Simulation summary

A sheet of SnGeSeTe (+3% uniaxial strain along a shortest lattice vector) was studied in rev-vdW-DF2 (remark: doubtful), where its electron affinity (EA) equals 4.22 eV. Within PET-OMat-S (machine-learned potential), ScInO3 (I4/mcm, no. 140) is found to have an average volume per atom of 13.1 Å3/atom. MgY4ScFe2 (R-3m) was studied in SevenNet-l3i5 (machine-learned potential), where its C11 equals 32.33 GPa, its C12 equals 26.37 GPa, its C13 equals 26.86 GPa, its C33 equals 36.27 GPa and its C44 equals 7.42 GPa. PtCrO2 (C2/m, no. 12) was studied in PBEsol (remark: doubtful: it includes the strain energy of another functional's geometry), where its formation enthalpy equals -1.45 eV/atom. In experiments on AlSb (F-43m), the highest zone-centre phonon is 319 cm⁻¹ (infrared reststrahlen reflectivity). Within PBEsol, wurtzite AlSb (P6_3mc, no. 186) (remark: without LO-TO splitting) is found to have a maximum zone-center phonon frequency (no LO-TO splitting) of 319 1/cm. Within HSE06@PBE, SnGe2N4 (Imma, no. 74) ((001)-plane biaxial strain: +2%) is found to have a calculated smallest direct gap of 1.525 eV. In experiments on W0.5Mo0.5S2 (alloy, P63/mmc) at ambient pressure, the band gap is 1.4 eV (photoluminescence at ambient conditions). Within HSEsol, ordered W0.5Mo0.5S2 (C2/m, no. 12) (under 1.5 GPa) is found to have a calculated band gap of 1.18 eV. Experimentally, C (R-3m) has a volume of 8.74 Å³/atom (diffraction). Within r2SCAN+rVV10, rhombohedral graphite (C) is found to have an average volume per atom of 8.7 Å3/atom. Within PBE, TiWO5 (Pmn2_1, no. 31) is found to have a formation enthalpy of -2.50 eV/atom. When unstrained In2O3 (R-3c) is measured, the volume is 12.61 Å³/atom (diffraction). corundum-type In2O3 ((0001)-plane biaxial strain: -0.8%) was studied in PET-MAD-S 1.6 (machine-learned potential), where its average volume per atom equals 12.6 Å3/atom. HfSSe (C2/m, no. 12) (shear strain of +1.5% between the [010] and [001] directions) was studied in HSE06@PBE, where its calculated smallest direct gap equals 1.228 eV. As measured, Fe3Ga (Pm-3m) has a volume of 12.67 Å³/atom (diffraction). L12 Fe3Ga was studied in MACE-MPA-0 (machine-learned potential), where its average volume per atom equals 12.3 Å3/atom. Within PBEsol, CoNi2CuAl4 (Pmmm, no. 47) (under uniaxial strain of +0.75% in the [001] direction) is found to have a maximum distance from Co to its first-shell neighbors of 2.475 Å. Cd2Zn3S4Se (R3m, no. 160) was studied in SCAN (remark: doubtful: it includes the strain energy of another functional's geometry), where its formation enthalpy equals -0.81 eV/atom. β-Pd3Mg (Pm-3m) was studied in PBEsol, where its average DOS within approximately ±0.2 eV of the Fermi level equals 0.996 states/eV per atom. Within PBEsol, beta-quartz SiO2 ((10-10) biaxial strain, ε∥ = +2.4%, ε⊥ = 0) is found to have a strain energy of 14.49 meV atom⁻¹ and an average in-plane normal stress (+ tensile, − compressive) of 6.919 GPa. Within optB88-vdW, PtSeTe (P3m1) (-2.4% biaxial strain in the (10-10) plane) is found to have an average volume per atom of 23.4 Å3/atom. Within vdW-DF-cx, SnSi5 (Imm2, no. 44) is found to have an average volume per atom of 22.7 Å3/atom. Experimentally, unstrained Sb (A7, alpha-arsenic type, R-3m) has a = 4.3, c = 11.252 Å. Within PBE, rhombohedral Sb (R-3m) (-1.2% uniaxial strain along [0001]) (remark: doubtful) is found to have a lattice parameter c of 11.31 Å. Within rev-vdW-DF2, ordered GaP0.5Sb0.5 (R-3m, no. 166) (remark: doubtful: it includes the strain energy of another functional's geometry) is found to have a formation enthalpy of -0.01 eV/atom. Measurements on LiNbO3 (R3c) find a smallest direct gap of 3.9 eV (single crystal, 298 K, direct transition). Within HSE06@PBE, ferroelectric LiNbO3 is found to have a calculated smallest direct gap of 5.591 eV. Ta3Si3C5 (Cm, no. 8) ((001)-plane biaxial strain: +3%) was studied in PBEsol, where its average volume per atom equals 10.9 Å3/atom. Within PBE, HfZrTaO6 (P-3m1, no. 164) (P-3m1 ordering, 33% unlike pairs) is found to have a formation enthalpy of -3.04 eV/atom. Within MACE-MPA-0+D3(BJ) (machine-learned potential), tetragonal SrHfO3 is found to have an average volume per atom of 13.7 Å3/atom.